First-principles data

Q: What does r²SCAN give for PdAsN (space group P213)?
A: The cell volume per atom is 13.5 Å^3/atom.

Q: What does PBEsol give for Lu3Sc3Ru4Al2 (space group I4/mmm)?
A: The cell volume per atom is 18.0 Å^3/atom.

Task: estimate the r²SCAN result for ordered CsK0.5Rb0.5TeSe2 (space group Cm).
Answer: cell volume per atom 37.4 Å^3/atom

Q: What does r²SCAN give for TiIrZn2 (space group P21/m)?
A: The cell volume per atom is 14.4 Å^3/atom.

Task: estimate the PBEsol result for ordered Sn0.5Ge0.25Si0.25 (space group P21/m).
Answer: cell volume per atom 27.6 Å^3/atom

Task: estimate the PBEsol result for Ba3Ti2O7 (space group I4/mmm).
Answer: cell volume per atom 14.1 Å^3/atom

Q: What does EAM (force field) give for Au8Al (space group I4/mmm)?
A: The cell volume per atom is 17.0 Å^3/atom.

Task: estimate the r2SCAN+rVV10 result for Ti2MnSe6 (space group C2/m).
Answer: cell volume per atom 21.9 Å^3/atom

Task: estimate the r²SCAN result for AgAlTeSe (space group I212121).
Answer: cell volume per atom 27.4 Å^3/atom

Task: estimate the PBEsol result for ordered AlP0.25As0.5Sb0.25 (space group I-4).
Answer: cell volume per atom 23.7 Å^3/atom

Task: estimate the HSE06 result for Gd2S3-type Y2O3 (space group Pnma).
Answer: cell volume per atom 12.7 Å^3/atom
Experimentally, Y2O3 (Ia-3) has a volume of 15.07 Å³/atom (298 K, diffraction).

Task: estimate the MEAM (force field) result for TiCo3 (space group I4/mmm).
Answer: cell volume per atom 11.6 Å^3/atom
As measured, TiCo3 (Pm-3m) has a volume of 11.80 Å³/atom (diffraction).

Q: What does PBEsol give for ZrV6MnFe (space group Cm)?
A: The cell volume per atom is 13.1 Å^3/atom.

Q: What does PET-MAD-S 1.6+D3(BJ) (machine-learned potential) give for Cd2ZnWO6 (space group P21/c)?
A: The cell volume per atom is 11.3 Å^3/atom.

Q: What does SevenNet-l3i5 (machine-learned potential) give for ordered Hf0.5Zr0.5Au5Ag2 (space group Cmmm)?
A: The cell volume per atom is 18.4 Å^3/atom.

Q: What does r²SCAN give for Nb4CoIr3 (space group Pm)?
A: The cell volume per atom is 15.8 Å^3/atom.